Compound & Symmetry & Case & Functional & Remark & Result & measured \\
\hline
rock-salt indium mononitride & #225 & B atom occupying a N lattice site, 1 in every 16 substituted & DFT-r2SCAN & - & cell parameter a 4.688 Å; average distance from the dopant site to its 6 nearest neighbors 2.371 Å; volume change per atom 1.690 % & - \\
orthorhombic Sc2GaN3 (100) surface & #36 & 10.7 Å thick film & DFT-PBEsol & - & electron affinity 1.93 eV & - \\
Pb2MgMoO6 & I4/m & - & DFT-PBE & - & mean atomic volume 13.2 A^3/atom & - \\
InAlPAs & Pm & neutral P vacancy (site 1 of 3), 24-atom cell & DFT-PBEsol & doubtful: the moment doesn't fit the electron count, so bands are partly filled on this k-mesh & net magnetic moment of the simulation cell (spin only) 0.630 Bohr magnetons; max. atomic spin moment ms 0.041 Bohr magnetons & - \\
monoclinic LuScSi2O7 & #5 & - & DFT-PBE & - & theoretical largest energy gap near the Fermi level 4.818 eV; theoretical energy gap between occupied and unoccupied states 4.818 eV & - \\
CdZn2O3 & Cm & - & DFT-PBE & - & heat of formation -1.25 eV atom⁻¹ & - \\
α-strontium disilicide (001) surface & - & 8.2 Å thick film & PBE+D3(BJ) & - & work function Φ 3.18 eV & - \\
rhombohedral SnSb2Se2Te2 & #160 & In atom occupying a Sn lattice site, 1 in every 4 substituted & PET-OMat-S (machine-learned potential) & doubtful: it includes the strain energy of another functional's geometry & substitution energy E_sub 0.04 eV & - \\
M'-lutetium orthotantalate & - & - & MACE-MPA-0 (machine-learned potential) & doubtful: it relaxed to a cell whose proportions differ from the given one's by over 8% & mean atomic volume 12.6 A^3/atom & volume 11.92 Å³/atom (diffraction) \\
Bi4SSeTe4 & C2/m & - & MACE-MPA-0+D3(BJ) (machine-learned potential) & - & mean atomic volume 31.5 A^3/atom & - \\
HfZrTi2O8 & Imm2 & - & MACE-MPA-0 (machine-learned potential) & - & mean atomic volume 11.8 A^3/atom & - \\
tetragonal ZrVSi & #129 & neutral Si vacancy, pure-element reservoirs, 24-atom supercell & DFT-PBE & - & energy of formation 4.16 eV & - \\
orthorhombic TiNbSi4 & #38 & - & PET-MAD-S 1.6 (machine-learned potential) & - & mean atomic volume 14.4 A^3/atom & - \\
SnGeSi6O16 & C2 & - & SCAN & - & electron band mass 0.80 mₑ & - \\
cubic Zr4C3N & #221 & - & MACE-MPA-0 (machine-learned potential) & - & heat of formation -1.13 eV atom⁻¹ & - \\
monoclinic Al2GeSiO7 & #8 & - & rigid-ion Morse (force field) & - & mean atomic volume 10.3 A^3/atom & - \\
trigonal YAlInN3 & #156 & - & r²SCAN0 & - & theoretical electronic band gap 3.71 eV & - \\
CoWP & Pnma & (010) surface, 7.5 Å film & DFT-PBE & - & average nearest-neighbour interatomic distance 2.293 Å; separation of the film's two opposite outermost atomic planes 5.820 Å; min. internuclear distance 2.208 Å & - \\
trigonal ordered Mg0.5Zn0.5O & #156 & In atom occupying a Mg lattice site, -1.5% biaxial strain in the (0001) plane, 1/9 doping & DFT (LDA) & - & theoretical largest energy gap near the Fermi level 1.471 eV; theoretical energy gap between occupied and unoccupied states 0.000 eV & Mg0.5Zn0.5O (alloy, P63mc): band gap 4.5 eV (film) \\
orthorhombic FeTeS & #31 & - & DFT-r2SCAN & - & electron band mass 0.44 mₑ & - \\
TiGeSi & P21/c & (010) surface, 4.9 Å film & DFT-r2SCAN & - & work function Φ 3.94 eV & - \\
dicadmium stannate (Cd2SnO4) & - & thin (010)-oriented layer, thickness ~10 Å, Mg replacing the outermost Cd atoms & DFT-PBEsol & - & electron affinity 5.22 eV & - \\
CaF2-type cobalt disilicide & - & neutral Co self-interstitial, 24-atom supercell, Si-rich conditions & AM05 & doubtful: it includes the strain energy of another functional's geometry & energy of formation 1.12 eV & - \\
Mn3Ir & - & thin (0001)-oriented layer, thickness ~8 Å, Al replacing the outermost Mn atoms & DFT-r2SCAN & - & density of states within about 0.2 eV of the Fermi energy 0.849 states/eV per atom & - \\